Simulation summary

## Cd(OCN)$_2$ (P$\bar{3}$m1, #164)
r²SCAN, of the electrons alone results
birefringence δ: 0.216
optical index n: 1.634

## WS2 (P63/mmc)
a calculation of effective masses (r²SCAN on HSE06+D3's structure, without spin-orbit coupling) results
mean hole effective mass m$_h$*: 0.58 m0
electron effective mass for density of states calculations: 1.56 m0
lightest principal electron mass: 0.44 m0
heaviest principal electron mass: 0.51 m0
CB to CB+1 separation ΔE at the CBM k-point: 1.07 eV
density of states effective mass of holes m$_{dh}$: 0.59 m0
expt.: WS2 (single layer, P63/mmc): hole mass = 0.4 m_e (monolayer, film, 110 K, ARPES)

## Li5I2Br3 (I4/mmm)
DFT (r2SCAN) results
mass per unit volume: 3.71 g cm⁻³
energy relative to the most stable decomposition products: 29 meV per atom
cohesive energy: 3.01 eV per atom

## half-Heusler ScPdBi (F$\bar{4}$3m, #216)
r²SCAN+rVV10 results
ΔH$_f$: -0.91 eV per atom

## KMnSb (Cmcm, #63)
r²SCAN+rVV10 results
energy relative to the most stable decomposition products: 46 meV per atom

## HfTe (P-6m2)
DFT (r2SCAN) results
net magnetic moment μ: 0.00 μ_B/atom

## LaC6 (R-3m)
DFT (r2SCAN) results
mass per unit volume: 4.50 g cm⁻³
energy relative to the most stable decomposition products: 16 meV per atom
cohesive energy: 7.23 eV per atom
electronic density of states at the Fermi level N(E$_F$): 0.23 per eV per atom

## Na2Ba2Po2O (I4/mmm)
G0W0 with spin-orbit coupling results
calculated bandgap: 2.38 eV

## LuAgSe$_2$ (R$\bar{3}$m, #166)
hybrid DFT (HSE06) results
volume per atom: 23.6 Å³ per atom

## NiCr$_2$S$_4$ (C2/m, #12)
r²SCAN+rVV10, averaged at 300 K results
mean hole effective mass m$_h$*: 1.26 m0

## RbSrBi$_2$O$_6$ (P4/mmm, #123)
DFT (r2SCAN) results
minimum plasma energy over polarizations: 3.51 eV
solar absorptivity of a planar surface: 63 %

## K$_2$Pb$_2$Se$_3$ (R3, #146)
DFT (r2SCAN) results
mass per unit volume: 5.28 g cm⁻³
cohesive energy: 3.09 eV per atom

## lithium indium oxide (I4$_1$/amd, #141)
DFT (r2SCAN) results
mass per unit volume: 5.86 g cm⁻³
energy relative to the most stable decomposition products: -42 meV per atom
cohesive energy: 4.36 eV per atom

## Tl$_2$MgHfS$_4$ (I$\bar{4}$2m, #121)
r²SCAN+rVV10 results
m$_e$*: 0.35 m0

## RbTi$_2$F$_9$ (C2/c, #15)
DFT (r2SCAN) results
mass per unit volume: 3.05 g cm⁻³
energy relative to the most stable decomposition products: -17 meV per atom
cohesive energy: 5.13 eV per atom

## PaPtP (P3m1, #156)
DFT (r2SCAN) results
ΔH$_f$: -1.26 eV per atom